PW91 gives cubic perovskite ZnKF3 (external pressure of 6 GPa) a calculated VBM–CBM gap of 3.92 eV.

PBE+U gives delafossite AgInO2 in R-3m a calculated VBM–CBM gap of 0.16 eV. In experiments on AgInO2 (R-3m), the band gap is 2.05 eV (3-layer polytype, powder, diffuse reflectance).

GW (G₀W₀@PBEsol) gives LiKSe in P4/nmm, #129 a calculated VBM–CBM gap of 4.21 eV.

HSE06 gives InNaS2 in R-3m, #166 a calculated VBM–CBM gap of 2.84 eV. In experiments on it, the band gap is 2.3 eV.